Q: What does PBEsol give for a nanosheet of Sb3 Sc1 Se4 Te2 (+2% in-plane uniaxial strain perpendicular to the shortest lattice vector)?
A: The computed smallest direct gap is 1.096 eV.

Q: What does r²SCAN0 give for Cd2 S1 Se4 Zn3 (R3m, No. 160)?
A: The computed smallest direct gap is 2.800 eV.

Task: estimate the HSE06 result for H-type lanthanum pyrosilicate (P1̄, No. 2) (under uniaxial strain of +0.8% in the [010] direction).
Answer: computed smallest direct gap 6.861 eV

Task: estimate the HSE06 result for Ga3AlPAs3 (Pmm2) (on the lattice of Ga3AlPSb3).
Answer: computed smallest direct gap 0.461 eV

Q: What does rSCAN give for Mo3Se4Te2 (P-6m2)?
A: The computed smallest direct gap is 0.674 eV.

Q: What does vdW-DF3-opt2 give for CsRbAgBi (P21/m)?
A: The computed smallest direct gap is 0.688 eV.

Q: What does PBEsol give for Cd1 Cl6 Rb1 Sb1 (P312, No. 149) ((0001) biaxial strain, ε = +1.2%)?
A: The computed smallest direct gap is 3.419 eV.

Q: What does HSE06+D3 give for Ga5Al3Se5S3 (P3m1)?
A: The computed smallest direct gap is 2.400 eV.

Q: What does PBE0 give for Al1 Fe1 Mg1 Nb1 (F4̄3m, No. 216)?
A: The computed smallest direct gap is 2.240 eV.

When Al0.5In0.5N (alloy, wurtzite, P63mc) is measured, the optical gap is 2.56 eV (film, sputtered on sapphire, degenerate n-type 10^20-10^21 cm-3, Burstein-Moss shifted).
Q: What does DSH give for InAlN2 (P3m1)?
A: The computed smallest direct gap is 2.413 eV.

Task: estimate the DD-r²SCANH result for F1 H5 Rb2 Sn1 (I4mm, No. 107).
Answer: computed smallest direct gap 4.726 eV

Q: What does HSE06 give for Mg2Zn2S3Te (R3m)?
A: The computed smallest direct gap is 1.258 eV.

In experiments on LiVO3 (C2/c), the band gap is 3.1 eV (powder, 295 K, diffuse reflectance).
Q: What does SCAN give for LiVO3 (R-3)?
A: The computed smallest direct gap is 2.847 eV.

Task: estimate the HSE06 result for B1 Cd1 Cl2 O3 Tl1 Zn1 (R3, No. 146) (P = 0.5 GPa).
Answer: computed smallest direct gap 5.394 eV

Task: estimate the HSE06 result for Cd1 S1 Se2 Te3 Zn5 (Pm, No. 6).
Answer: computed smallest direct gap 1.652 eV

Task: estimate the SCAN+rVV10 result for K1 Na2 O4 V1 (I4̄2m, No. 121).
Answer: computed smallest direct gap 4.270 eV